Calculated properties

1. delafossite CuScO₂ (R-3m, rhombohedral), Si substituting for O, 1 out of 14: r2SCAN+D3(BJ)-ATM computed largest spacing between adjacent energy levels near the Fermi level 1.274 eV, computed energy separation between the highest filled and lowest empty states 0.000 eV; vs measured: undoped CuScO2 (3-layer polytype, R-3m): optical gap = 3.88 eV (powder, UV-vis absorption spectra)
2. InSiTe3 (P-31m), Rh substituting for Te, 1 in 18: HSE06+D3(BJ) computed largest spacing between adjacent energy levels near the Fermi level 0.498 eV, computed energy separation between the highest filled and lowest empty states 0.498 eV, total spin moment m_s of the cell 1 μ_B, largest atomic spin magnetic moment 0.653 μ_B
3. Rh2O3(II)-type Al₂O₃, Hg substituting for Al, 1 out of 16: r2SCAN (remark: doubtful: the cell isn't fully relaxed) computed largest spacing between adjacent energy levels near the Fermi level 4.026 eV, computed energy separation between the highest filled and lowest empty states 0.424 eV; vs measured: undoped Al2O3 (phase not stated): band gap = 8.7 eV
4. tetragonal magnesium scandium tin nitride (MgSc₆SnN₈) (P-42m, tetragonal), Bi substituting for Sn, 1 out of 4: r2SCAN computed largest spacing between adjacent energy levels near the Fermi level 1.171 eV, computed energy separation between the highest filled and lowest empty states 0.376 eV
5. trigonal Ga₄In₂PAs₅ (P3m1, trigonal): DD-r2SCANH computed largest spacing between adjacent energy levels near the Fermi level 0.857 eV, computed energy separation between the highest filled and lowest empty states 0.857 eV
6. RbAg3Se2 (P-3m1): DD-r2SCANH computed largest spacing between adjacent energy levels near the Fermi level 3.421 eV, computed energy separation between the highest filled and lowest empty states 3.421 eV
7. YAP (AlYO₃), In substituting for Al, 12.5% In doping: HSE12 computed largest spacing between adjacent energy levels near the Fermi level 7.818 eV, computed energy separation between the highest filled and lowest empty states 7.818 eV
8. monoclinic rubidium thallium indium iodide (RbTlIn₂I₄) (P2/m, monoclinic): HISS computed largest spacing between adjacent energy levels near the Fermi level 2.753 eV, computed energy separation between the highest filled and lowest empty states 2.753 eV